First-principles data

At the LDA level, CuBi [P3] shows a mean atomic volume of 22 A^3/atom.
According to r2SCAN+U+rVV10, Ga2SnVO4 [P21/m] has a mean atomic volume of 13 A^3/atom.
According to r2SCAN+rVV10, Co2NbTe6 [P63/mmc] has a mean atomic volume of 24 A^3/atom.
According to r²SCAN, La2MnIrN4 [Pnma] has a mean atomic volume of 14 A^3/atom.
According to r2SCAN+U+rVV10, MnWO3(SeO4) [P21/c] has a mean atomic volume of 13 A^3/atom.
According to r²SCAN, Mo3GaC2 [R-3m] has a mean atomic volume of 12 A^3/atom.
At the r²SCAN level, Sr3LaScN4 [P21/c] shows a mean atomic volume of 19 A^3/atom.
At the r2SCAN+rVV10 level, Mg2CoSe3 [P2/m] shows a mean atomic volume of 21 A^3/atom.
According to r²SCAN, Mn2IrAl [P4/mmm] has a mean atomic volume of 14 A^3/atom.
At the r²SCAN level, ZnAlN [P3] shows a mean atomic volume of 12 A^3/atom.
At the r²SCAN level, Zr3Nb2Ge3 [Cmcm] shows a mean atomic volume of 19 A^3/atom.
According to r²SCAN, GaMo3N5 [Cmcm] has a mean atomic volume of 10 A^3/atom.
According to r²SCAN, Nb3MnC [Cmcm] has a mean atomic volume of 15 A^3/atom.
At the r²SCAN level, iridium oxide [Pnma] shows a mean atomic volume of 11 A^3/atom. Measurements on IrO2 (P42/mnm) find a volume of 10.68 Å³/atom (diffraction).
At the r²SCAN level, BaRh4Si4 [I4/m] shows a mean atomic volume of 18 A^3/atom.
At the r2SCAN+U level, Ni2GaO4 [Fd-3m] shows a mean atomic volume of 10 A^3/atom.
According to r²SCAN, TiMo2In [P4/nmm] has a mean atomic volume of 18 A^3/atom.
According to r²SCAN, Pt2WO5 [Cm] has a mean atomic volume of 14 A^3/atom.
According to r²SCAN, V13O16 [C2] has a mean atomic volume of 10 A^3/atom.
According to r2SCAN+rVV10, FeSi2P6 [P1] (spin polarisation off) has a mean atomic volume of 16 A^3/atom.
At the r²SCAN level, ZrRuSe [F-43m] shows a mean atomic volume of 19 A^3/atom.
At the r2SCAN+U+rVV10 level, Bi2Fe2O5 [P-3] shows a mean atomic volume of 14 A^3/atom.
At the r²SCAN level, La2PtO5 [P-1] shows a mean atomic volume of 15 A^3/atom.
According to r2SCAN+rVV10, BiSi2O4 [C2] has a mean atomic volume of 16 A^3/atom.